Task: estimate the DFT (r2SCAN) result for ClCs3F2 (space group P-3m1) (remark: without LO-TO splitting).
Answer: highest Γ-point phonon frequency 205 cm-1

Task: estimate the SG4 result for cubic perovskite Cl3CsYb (uniaxial strain ∥ [110]: +1.6%).
Answer: total (electronic + ionic) dielectric constant 9.9

Task: estimate the vdW-DF-C09 result for CuTaAl6 (space group P4/mmm) (on the lattice of TiTaAl6).
Answer: computed band gap 0.00 eV

Q: What does DFT (PBEsol) give for Al2OY4 (space group I4/mmm) (lattice parameters set to Y4In2O values) (remark: doubtful: the average over energy may be far from the value at the Fermi level itself, and can even change the other way)?
A: The N(E) within ~0.2 eV of EF is 0.594 states/eV per atom.

Q: What does rVV10 give for NS3Zn (space group C2/m) (remark: without LO-TO splitting)?
A: The highest Γ-point phonon frequency is 715 cm-1.

Q: What does PET-MAD-S 1.6 (machine-learned potential) give for Ca2CuInS4 (space group I-42m)?
A: The polycrystalline shear modulus in the Voigt-Reuss-Hill approximation is 8.52 GPa, the Young's modulus (Voigt–Reuss–Hill average) is 24.24 GPa, the c11 is 56.72 GPa, the c12 is 49.09 GPa, the c13 is 47.21 GPa and the c33 is 67.63 GPa.

Task: estimate the optB88-vdW result for LaSiZn (space group P4/nmm) (lattice parameters set to LaZnAl values).
Answer: computed band gap 0.00 eV

Task: estimate the SOGGA11 result for AlCOSc (space group R-3m).
Answer: atomic volume 11.8 A^3/atom
In experiments on it, the volume is 11.55 Å³/atom (293 K, diffraction).

Q: What does PET-OMat-S (machine-learned potential) give for MoO6Ta3 (space group R3) (remark: doubtful: the cell is unstable against strain in DFT)?
A: The B0 is 220 GPa.

Q: What does DFT (PBEsol) give for In6Ir (space group P4/mmm) (under biaxial strain of +3% in the (110) plane) (remark: doubtful)?
A: The strain energy per atom is 6.037 meV per atom.

Q: What does MGGAC give for Pd3TeSe5 (space group R3)?
A: The N(E) within ~0.2 eV of EF is 0.364 states/eV per atom.

Task: estimate the DFT (PBEsol) result for potassium hexachloroniobate(V) (space group R-3) (8 GPa) (remark: without LO-TO splitting).
Answer: highest Γ-point phonon frequency 401 cm-1

Task: estimate the DFT (r2SCAN) result for BrCl4NbRb2Se (space group I4mm).
Answer: computed band gap 1.79 eV

Q: What does DFT (r2SCAN) give for RhSn2 (space group Fm-3m) (under biaxial strain of +2% in the (001) plane) (remark: without LO-TO splitting)?
A: The highest Γ-point phonon frequency is 153 cm-1.

Task: estimate the DFT (r2SCAN) result for Ga2Zr (space group P6/mmm).
Answer: heat of formation -0.57 eV per atom

Q: What does DFT (PBEsol) give for HfN4NbZr2 (space group P3m1)?
A: The N(E) within ~0.2 eV of EF is 0.363 states/eV per atom, the polycrystalline shear modulus in the Voigt-Reuss-Hill approximation is 161.2 GPa, the Young's modulus (Voigt–Reuss–Hill average) is 406.8 GPa, the c11 is 522.3 GPa, the c12 is 157.3 GPa and the c13 is 162.2 GPa.

Q: What does optB88-vdW give for Sr3CaSe8 (space group P2)?
A: The computed minimum direct band gap is 0.671 eV.

Task: estimate the DFT (PBEsol) result for CdPSb (space group C2).
Answer: heat of formation 0.00 eV per atom

Task: estimate the hybrid DFT (HSE06) result for AgAuIn (space group Ima2).
Answer: computed band gap 0.00 eV

Q: What does DFT (PBEsol) give for CdTe7Zn6 (space group R3m)?
A: The unit-cell parameter a is 4.328 Å, the cell parameter along the c axis is 74.45 Å, the density is 5.766 g/cm³ and the average nearest-neighbor distance is 2.636 Å.

Task: estimate the DFT (PBEsol) result for CoGa3Ni2 (space group P4/mmm) (6 GPa).
Answer: N(E) within ~0.2 eV of EF 0.533 states/eV per atom

Q: What does HISS give for Ca2GeSi (space group Amm2)?
A: The N(E) within ~0.2 eV of EF is 0.284 states/eV per atom and the average band velocity magnitude at EF is 4.012 10⁵ m/s.

Q: What does DFT (r2SCAN) give for Pd2V (space group Cmcm) (lattice parameters set to VCu2 values) (remark: without LO-TO splitting)?
A: The highest Γ-point phonon frequency is 326 cm-1.

Task: estimate the hybrid DFT (HSE06) result for HgMg2Se8Zn5 (space group P3m1) (+3% [11-20] uniaxial strain, lateral dimensions fixed).
Answer: lowest optical-branch frequency at the BZ center (negative for an imaginary mode) 19.31 cm-1